DFT results

tetragonal NaCuC2 (space group P4/mmm, tetragonal); LDA+SOC (remark: without LO-TO splitting); top optical phonon: 1999 cm-1
cubic CuPdZnGa (space group F-43m, cubic); hybrid DFT (HSE06); theoretical band gap: 0.00 eV
monoclinic FeRh5 (space group P2/m, monoclinic); PET-OMat-S (machine-learned potential); volume: 13.5 Å³/atom
KPbSb (space group P4/nmm); DFT (r2SCAN); density of states within about 0.2 eV of the Fermi level: 0.342 states/eV per atom
Ca3In2Al (space group Cmmm); PET-MAD-S 1.6 (machine-learned potential); bulk modulus: 36 GPa
KGdPo2 (space group P63/mmc); PBEsol+SOC; largest spin moment on one atom: 6.695 μB; largest orbital moment on one atom, in size: 0.172 μB
rhombohedral diniobium nitride (space group R-3m, rhombohedral), at 8 GPa; hybrid DFT (HSE06); density of states within about 0.2 eV of the Fermi level: 0.468 states/eV per atom; mean Fermi velocity: 5.564 10⁵ m/s
Be4Se3O (space group P-43m); SOGGA11-X; theoretical band gap: 4.43 eV
tetragonal Cs2ZnCl2Br2 (space group I4/mmm, tetragonal); WC; mean electron mass: 0.49 m_e
trigonal Sr2SiN2F2 (space group P-3m1, trigonal); DFT (PBEsol) (remark: without LO-TO splitting); top optical phonon: 1270 cm-1
trigonal HfTaSe2Te2 (space group P-3m1, trigonal); SCAN+rVV10; energy of formation: -0.88 eV/atom
tetragonal La3Ga2 (space group I4/mmm, tetragonal); DFT (PBEsol); energy of formation: -0.43 eV/atom
monoclinic Cu2Ga2STe3 (space group C2, monoclinic); DFT (LDA) (remark: doubtful: it includes the strain energy of another functional's geometry); energy of formation: -0.31 eV/atom
CoB (space group Pnma), -0.8% biaxial strain in the (001) plane; rev-vdW-DF2; theoretical band gap: 0.00 eV; vs experiment: unstrained CoB (Pnma): band gap = 0 eV (a metal, no gap)
monoclinic CdGe2Br6 (space group C2/m, monoclinic); DFT (LDA); hole mass (harmonic mean over directions): 1.300 m_e
rhombohedral Al5P2As2Sb (space group R3m, rhombohedral); PET-OMAD-S (machine-learned potential); energy of formation: -0.39 eV/atom
rhombohedral YAuOS (space group R-3m, rhombohedral); DFT (PBEsol); volume: 16.9 Å³/atom
orthorhombic LaPtAs (space group Cmcm, orthorhombic); hybrid DFT (HSE06); theoretical band gap: 0.00 eV
zincblende cadmium telluride (space group F-43m, cubic), -0.5% uniaxial strain along [111]; DD-RSH-CAM; theoretical band gap: 1.55 eV; vs experiment: unstrained CdTe (zinc blende, F-43m): band gap = 1.5 eV
hexagonal vanadium ditelluride (space group P-6m2, hexagonal), on the lattice of MoTe2; TASK; largest spin moment on one atom: 1.487 μB
ilmenite-type ZnSnO3 (space group R-3), +3.6% uniaxial strain along [0001]; PET-MAD-S 1.6 (machine-learned potential); energy relative to the unstrained cell: 8.193 meV/atom; uniaxial stress, positive in tension: 6.436 GPa
tetragonal Pd2RhAl (space group P4/mmm, tetragonal); PET-OMat-S (machine-learned potential); volume: 14.5 Å³/atom
rhombohedral CdIn4P4Se (space group R3m, rhombohedral); DFT (r2SCAN); density: 4.887 g/cm³; mean distance to the nearest neighbour: 2.554 Å; lattice constant a: 4.195 Å; lattice constant c: 51.82 Å; mean distance from the Cd site to its 4 nearest neighbours: 2.629 Å
hexagonal vanadium dioxide (space group P63mc, hexagonal); HSE06+D3(BJ); net moment: 0.33 μB/atom
tetragonal Ni5SbTe2 (space group I4/mmm, tetragonal); r2SCAN+rVV10; density of states within about 0.2 eV of the Fermi level: 0.652 states/eV per atom
tetragonal KLiSe (space group P4/nmm, tetragonal); vdW-DF-cx; volume: 24.4 Å³/atom; vs experiment: volume = 24.62 Å³/atom (diffraction)
KScTe2 (space group P63/mmc); hybrid DFT (HSE06); theoretical band gap: 1.62 eV
tetragonal W2RhAg (space group I4/mmm, tetragonal); DFT (PBEsol); bulk modulus: 269 GPa
Au2MgZn (space group P4/mmm); DFT (PBEsol); bulk modulus: 112 GPa
tetragonal TlBiF4 (space group P4/mmm, tetragonal); DFT (r2SCAN); energy of formation: -2.38 eV/atom
tetragonal Mg3Au4Al (space group P4/mmm, tetragonal); DFT (PBEsol) (remark: without LO-TO splitting); top optical phonon: 276 cm-1
cubic TiAsH (space group F-43m, cubic); BLYP (remark: without LO-TO splitting); top optical phonon: 295 cm-1